DFT results

compound, space group, case, method, remark, result, lab value
GeMg₂Se₃, "P3̄m1, trigonal", "(112̄0)-oriented surface, 7.9 Å thin film", HSE, -, conduction band minimum below the vacuum level 3.4 eV, -
LiGaTe₂, "R3m, rhombohedral", "(112̄0)-oriented surface, 11.0 Å thin film", SevenNet-l3i5 (machine-learned potential), -, surface energy 0.1 J/m2, -
V2H, I41/amd, "neutral C interstitial, 24-atom cell, V-rich", r²SCAN, -, defect formation energy -0.7 eV, -
TaWMo₂S₈, "Cm, monoclinic", "2D sheet, number of layers: 1", r2SCAN+D3(BJ), -, average nearest-neighbour interatomic distance 2.408 Å; thickness excluding van der Waals radii 3.116 Å; lattice parameter a 3.225 Å; unit-cell parameter b 11.16 Å, -
romarchite (SnO), -, "2D sheet, 3 ML", optB88-vdW, -, calculated electronic band gap 0.9 eV, "SnO (P4/nmm): optical gap = 4.2 eV (nanostructure, 1 layer, electron energy-loss onset)"
In₂AlGaO₆, "Cm, monoclinic", -, r²SCAN, -, electron effective mass 0.26 m0, -
CuAsS, -, "(001)-oriented slab, around 11 Å in thickness", r²SCAN, -, electronic DOS in a window of about ±0.2 eV centered on the Fermi energy 0.420 states/eV per atom, -
cubic PdSe₂, -, "(001)-oriented surface, 12.4 Å thin film", GGA-PBE, doubtful, electronic DOS in a window of about ±0.2 eV centered on the Fermi energy 0.477 states/eV per atom, -
Rh₃Te₂, "Cmcm, orthorhombic", -, PET-OMat-S (machine-learned potential), -, heat of formation -0.3 eV/atom, -
Li2TaNbO6, R3, "Zr substituting for Nb, 1 in 4", GGA-PBE, -, lattice parameter a 5.207 Å; c-axis lattice parameter 14.05 Å; average distance from the impurity site to the 6 nearest atoms 2.098 Å; relative change in mean atomic volume 1.351 %, -
alpha-PbO2-type SnO2, Pbcn, "(001) surface, 5.3 Å film", GGA-PBE, -, average nearest-neighbour interatomic distance 2.025 Å; distance between the top and bottom atomic planes of the slab 4.426 Å; min. internuclear distance 1.997 Å, -
CuInO₂, "R3m, rhombohedral", "(112̄0)-oriented surface, 6.9 Å thin film", GGA-PBEsol, -, ionization potential 4.7 eV, -
Sn₃Ge₂SiN₈, "Pm, monoclinic", -, HSE06@PBE, -, calculated largest spacing between adjacent energy levels near the Fermi level 2.338 eV; calculated HOMO-LUMO energy gap ΔE_HL 2.338 eV, -
ordered In₀.₅Al₀.₅N, "P3m1, trigonal", -, TPSS, -, volume 13 Å³ per atom, -
In₄AlP₄As, "Cm, monoclinic", -, GGA-PBEsol, -, calculated electronic band gap 0.7 eV, -
body-centered cubic Au, -, "(110)-oriented surface, 9.2 Å thin film", MACE-MPA-0 (machine-learned potential), -, surface energy 0.7 J/m2, Au (Fm-3m): mean surface energy = 1.41 J/m² (near melting point)
sinoite (Si₂N₂O), -, "(110)-oriented surface, 4.7 Å thin film", HSE06@PBE, -, conduction band minimum below the vacuum level 2.8 eV, -
GaAl3O6, Cm, "neutral O vacancy (site 2 of 6), 30-atom cell, from the pure elements", SevenNet-0 (machine-learned potential), -, defect formation energy 6.0 eV, -
ZrVF₆, "I4/mmm, tetragonal", "Ti at the vanadium position, substituted fraction x = 1/4", r²SCAN, doubtful: it includes the strain energy of another functional's geometry, substitution energy E_sub -0.3 eV, -
Ti2HfCN2, P-3m1, "Mo substituting for Ti, 1 in 8", PET-OMat-S (machine-learned potential), -, substitution energy E_sub 2.2 eV, -
Mg₂Si, -, "(111)-oriented slab, thickness ≈ 15 Å, Be substituted for the outermost Mg", GGA-PBEsol, -, ionization potential 4.8 eV, -
HfZr₃Nb₂N₆, "P6̄m2, hexagonal", "neutral missing Zr atom (site 1 of 2), 48-atom simulation cell", r²SCAN, -, electronic DOS in a window of about ±0.4 eV centered on the Fermi energy 0.278 states/eV per atom, -
Bi2Te3, R-3m, "sheet, 3 layers", PBE+D3(BJ), -, cleavage energy E_cl 0.5 J/m2, -
alpha-cristobalite SiO₂, -, "(001)-oriented surface, 8.8 Å thin film", GGA-PBEsol, -, conduction band minimum below the vacuum level 4.5 eV, SiO2 (phase not stated): electron affinity = 0.9 eV
LiVOS, "R3m, rhombohedral", "(112̄0)-oriented surface, 4.4 Å thin film", GGA-PBEsol, "doubtful: the cells may differ in a second way, such as a distortion that only some of them made, so their differences needn't come from the stated change", surface energy 0.5 J/m2, -
CoFe₂, "Cmmm, orthorhombic", -, LDA, -, volume 11 Å³ per atom, -
Ca₂NCl, "R3̄m, rhombohedral", "(112̄0)-oriented surface, 10.9 Å thin film", HSE06@PBE, -, calculated direct band gap 2.247 eV, -
CeOs4P12, Im-3, "Ge substituting for P, 1 in 24", GGA-PBE, doubtful: it includes the strain energy of another functional's geometry, substitution energy E_sub 1.7 eV, -
chalcopyrite AgInS₂, "I4̄2d, tetragonal", "(110)-oriented surface, 8.2 Å thin film", PBEsol+D3(BJ), doubtful: it includes the strain energy of another functional's geometry, surface energy 0.7 J/m2, -
SrSi₂, "R3̄m, rhombohedral", "(112̄0)-oriented surface, 7.8 Å thin film", GGA-PBE, doubtful: it includes the strain energy of another functional's geometry, surface energy 0.9 J/m2, -
BaSrO2, P4/mmm, "(110) surface, 10.9 Å film", GGA-PBE, -, calculated electronic band gap 1.9 eV, -
Nb5MoN6, P-6m2, -, PET-MAD-S 1.6 (machine-learned potential), -, elastic modulus C44 162.7 GPa, -